compound  space group  functional  remark  heat of formation [eV/atom]  observed
tetragonal AuAlS2  P42/m, No. 84  PET-MAD-S 1.6 (machine-learned potential)  -  -0.80  -
orthorhombic Zr3TiSe8  Cmmm, No. 65  PET-OMat-S (machine-learned potential)  -  -1.13  -
tetragonal TaNbCo2Al4  P-4m2, No. 115  LAK  doubtful: it includes the strain energy of another functional's geometry  -0.12  -
Cd3Mg2SSe4  R3m  DFT (PBEsol)  -  -0.83  -
MnN2S2  P-3m1  rev-vdW-DF2  -  -0.41  -
Ba2SrCaP2O  Cmcm  r2SCAN meta-GGA  -  -1.85  -
rhombohedral cesium tribromide (CsBr3)  R-3m, No. 166  RPA@r²SCAN  -  -1.13  CsBr3 (Pnma): formation enthalpy -432.6 kJ/mol (298.15 K, National Bureau of Standards evaluation of measurements)
trigonal PtSnMoS6  P3m1, No. 156  r2SCAN meta-GGA  doubtful: it includes the strain energy of another functional's geometry  -0.49  -
hexagonal LaAuSb  P63/mmc, No. 194  PET-MAD-S 1.6 (machine-learned potential)  -  -1.09  -
tetragonal La4Ni6Pt2SiGe7  I-42m, No. 121  SevenNet-0 (machine-learned potential)  -  -0.80  -
tetragonal Al2GaSb2As  I4mm, No. 107  r2SCAN meta-GGA  -  0.00  -
BaZrPb2O6  P4mm  DFT (PBEsol)  -  -2.16  -
cubic Mn2Ir  Fd-3m, No. 227  r2SCAN meta-GGA  doubtful  0.15  -
rhombohedral Ba6Mn2N6O  R-3, No. 148  DFT (PBEsol)  -  -1.04  -
HfWNbC3  P3m1  WC  doubtful: it includes the strain energy of another functional's geometry  -0.53  -
SrPdCu4  P-6m2  RPA@r²SCAN  -  -0.22  -
Sb2O3  Cmcm  MACE-MPA-0 (machine-learned potential)  doubtful: it includes the strain energy of another functional's geometry  -1.22  Sb4O6 (senarmontite, Fd-3m): formation enthalpy -344.3 kcal/mol (298 K)
FeRh2S4  P-1  r2SCAN meta-GGA  -  -0.57  -
Sc4Sb2SiP  P-3m1  MACE-MPA-0 (machine-learned potential)  -  -0.94  -
tetragonal uranium diantimonide (USb2)  P4/nmm, No. 129  AM05  doubtful: it includes the strain energy of another functional's geometry  -0.18  formation enthalpy -176 kJ/mol, or -0.608 eV/atom (298 K)
monoclinic PdAgCu3  C2/c, No. 15  r2SCAN meta-GGA  -  -0.02  -
Hf3ScSb2  P-4m2  DFT (PBEsol)  -  -0.48  -
CrSn  P212121  r2SCAN meta-GGA  -  0.19  -
MgSi2O5  Cmcm  HSE06 hybrid DFT  -  -2.73  -